We ran PBE on a (100) slab of t-zirconium oxide (10.8 Å thick) (remark: doubtful: it includes the strain energy of another functional's geometry) and found that its surface energy is 0.93 J/m2. Experimentally, ZrO2 (tetragonal, P42/nmc) has a mean surface energy of 0.9 J/m² (nanostructure, surface enthalpy, nanocrystalline samples, area from XRD crystallite size, oxide melt solution calorimetry).

When K1 La1 O6 Sn1 Zr1 (I4/mmm) is calculated with PBEsol (remark: doubtful: it includes the strain energy of another functional's geometry), the energy of mixing from KLaSn2O6 and KLaZr2O6 in the P4/mmm structure is -19.47 meV/atom.

We ran revTPSS on the neutral hafnium self-interstitial in C2 Hf1 N3 Zr4 (C2/m) (30-atom simulation cell, with respect to the elemental phases) (remark: doubtful: it includes the strain energy of another functional's geometry) and found that its formation energy is 8.54 eV.

We ran r2SCAN on the neutral oxygen vacancy (site 3 of 5) in Mg1 O5 Zn4 (Cm) (30-atom simulation cell, with respect to the elemental phases) and found that its formation energy is 4.18 eV.

When Ni1 Pd1 Pt4 Si3 (Pm) is calculated with PBE, the formation energy is -0.63 eV/atom.

When a (111) slab of Cu3 Ni1 (Pm-3m) (6.1 Å thick) is calculated with PBE, the surface energy is 1.85 J/m2.

When C40 tantalum digermanide is calculated with PBEsol, the volume is 15.8 Å³/atom. Measurements on it find a volume of 15.79 Å³/atom (diffraction).

We ran PW91 on BaTiO3 (Pm-3m) and found that its theoretical widest gap near the Fermi level is 1.836 eV and its theoretical gap between filled and empty levels is 1.836 eV. When BaTiO3 (Pm-3m) is measured, the band gap is 3.41 eV (thermal gap from high-temperature equilibrium conductivity (above 600 C), conductivity minimum vs PO2).